Crystal & Space group & System & lab value & Theory & Remark & Result \\
\hline
Pb6CdZnSe8 & P2/m & -3% biaxial strain in the (001) plane & - & GFN1-xTB (tight binding) & - & cell volume per atom 25 Å^3/atom \\
orthorhombic KTlAl$_2$F$_8$ & Cmmm & - & - & DFT (PBEsol) & - & cell volume per atom 13 Å^3/atom \\
rock-salt TiN & Fm-3m & +1.6% uniaxial strain along [001], other dimensions held & - & DFT (PBEsol) & - & average DOS within approximately ±0.2 eV of the Fermi level 0.413 states/eV per atom; average electron speed at the Fermi level 7.171 10⁵ m/s; elastic strain energy 4.569 meV per atom; stress along the uniaxial loading direction (positive for tension) 9.647 GPa \\
zinc-blende CdS & F-43m & -1.5% biaxial strain in the (001) plane, other dimensions held & - & DFT (PBE) & - & elastic strain energy 5.111 meV per atom; average in-plane normal stress (+ tensile, − compressive) -1.833 GPa \\
trigonal SrAlSnH & P3m1 & - & - & DFT (PBEsol) & - & Debye temperature Θ$_D$ from the average sound velocity 322.4 K \\
cubic SrCaFeNbO₆ & F4̄3m, #216 & at 10 GPa & - & DFT (PBE) & - & unit-cell edge length a 7.653 Å; ρ$_{calc}$ 5.519 g/cm³; avg. NN distance r$_{NN}$ 2.047 Å; minimum first-shell distance around Ca 2.706 Å; longest Ca–neighbour distance in the first coordination sphere 2.706 Å; volumetric change -7.577 % \\
orthorhombic CoNiB & Fmmm & 8 GPa & - & DFT-LDA & - & average DOS within approximately ±0.2 eV of the Fermi level 0.780 states/eV per atom; spin polarization near the Fermi level -19.27 %; maximum local spin moment 0.636 μ_B \\
LiAuSb & F-43m & - & - & DFT (PBEsol) & - & average DOS within approximately ±0.4 eV of the Fermi level 0.389 states/eV per atom \\
tetragonal zirconium orthogermanate & P4/nbm & - & - & MACE-MPA-0 (machine-learned potential) & - & enthalpy of formation -2.6 eV/atom \\
hexagonal TiMoSe$_4$ & P$\bar{6}$m2 & - & - & GFN1-xTB (tight binding) & doubtful: it relaxed to a cell whose proportions differ from the given one's by over 8% & average DOS within approximately ±0.2 eV of the Fermi level 0.290 states/eV per atom \\
hexagonal Pd$_2$Ge & P6$_3$/mmc & - & - & SCAN & - & average DOS within approximately ±0.2 eV of the Fermi level 0.462 states/eV per atom \\
trigonal CuBiS$_2$ & P3m1 & - & - & DFT (PBE) & doubtful & average electron speed at the Fermi level 3.850 10⁵ m/s \\
Zn2HfSiO6 & R3 & - & - & DFT (PBE) & - & hole effective mass m$_h$* harmonically averaged over directions 1.323 m0 \\
monoclinic titanium trisulphide & P2$_1$/m & biaxial ε$_∥$ = +0.75%, (001) plane & unstrained TiS3 (P21/m): hole mass = 0.37 m_e (along a, nano-ARPES) & GFN1-xTB (tight binding) & - & hole effective mass m$_h$* harmonically averaged over directions 1.309 m0 \\
rhombohedral Bi$_2$ScFeO$_6$ & R3 & biaxial ε$_∥$ = +3%, (11$\bar{2}$0) plane & - & DFT (PBEsol) & - & c 14.49 Å; ρ$_{calc}$ 7.622 g/cm³; avg. NN distance r$_{NN}$ 2.050 Å; minimum first-shell distance around Sc 2.037 Å; longest Sc–neighbour distance in the first coordination sphere 2.245 Å; relative change in the (11$\bar{2}$0) interplanar spacing -2.421 % \\
triclinic InGa$_3$Al$_2$P$_2$As$_4$ & P1 & - & - & PET-OMat-S (machine-learned potential) & - & cell volume per atom 24 Å^3/atom \\
rhombohedral Ti$_4$Cr$_2$AlSn & R$\bar{3}$m & - & - & DFT (PBE) & - & enthalpy of formation -0.2 eV/atom \\
eta-Hf$_3$N$_2$ & R$\bar{3}$m & biaxial ε$_∥$ = -2%, (0001) plane & - & r²SCAN+rVV10 & - & average DOS within approximately ±0.2 eV of the Fermi level 0.269 states/eV per atom \\
BiSbTe3 & - & sheet, +1.5% biaxial strain in its plane & - & DFT-LDA & without LO-TO splitting & highest Γ-point phonon frequency 167 1/cm \\
cubic Mg$_3$CuO$_4$ & Pm$\bar{3}$m & - & - & MACE-MPA-0 (machine-learned potential) & - & K$_0$ 162 GPa \\
orthorhombic TiMoSi$_4$ & F222 & - & - & DFT-LDA & - & average DOS within approximately ±0.2 eV of the Fermi level 0.369 states/eV per atom \\
orthorhombic SnGeS$_3$Se & Ima2 & biaxial ε$_∥$ = -1.5%, (001) plane & - & r2SCAN meta-GGA & - & unit-cell edge length a 7.428 Å; lattice parameter b 10.05 Å; c 7.103 Å; ρ$_{calc}$ 4.588 g/cm³; avg. NN distance r$_{NN}$ 2.466 Å; minimum first-shell distance around Se 2.541 Å \\
MnSnCl6 & R3 & - & - & HSE06 hybrid DFT & - & maximum local spin moment 4.545 μ_B \\
hexagonal InCuGa$_2$O$_4$ & P$\bar{6}$m2 & shear strain of +2.25% between the [0001] and [11$\bar{2}$0] directions & - & DFT (PBEsol) & - & elastic strain energy 0.685 meV per atom; shear stress 0.836 GPa \\
Ir2Cu & I4/mcm & +2% biaxial strain in the (001) plane, other dimensions held & - & PET-OMAD-S (machine-learned potential) & - & elastic strain energy 18.18 meV per atom; average in-plane normal stress (+ tensile, − compressive) 10.35 GPa \\
trigonal EuZn$_2$PAs & P3m1 & shear strain of +3.6% between the [11$\bar{2}$0] and [1$\bar{1}$00] directions & - & revPBE & - & maximum local spin moment 6.746 μ_B \\
TaMo5N6 & C2/m & +2.4% uniaxial strain along [010] & - & DFT (PBEsol) & - & cell volume per atom 10 Å^3/atom \\
trigonal CuAgB$_2$H$_8$ & P3m1 & - & - & revPBE & - & calculated band gap 2.9 eV \\
tetragonal ordered Ge$_{0.25}$Si$_{0.75}$ & P$\bar{4}$m2 & - & - & r2SCAN meta-GGA & - & calculated band gap 0.6 eV \\
LiAu & R-3m & - & - & DFT (PBE) & - & average DOS within approximately ±0.2 eV of the Fermi level 0.300 states/eV per atom; average electron speed at the Fermi level 9.907 10⁵ m/s; energy relative to the P2/m phase 67.01 meV per atom \\
L10 iron palladium & - & 2.5 GPa & Fe0.5Pd0.5 (alloy, Fm-3m) at ambient pressure: saturation moment per atom = 1.586 μB & DFT (PBE) & - & net spin moment 1.7 Bohr magnetons per atom \\
hexagonal HfGa & P$\bar{6}$m2 & - & - & DFT (PBEsol) & - & enthalpy of formation -0.4 eV/atom \\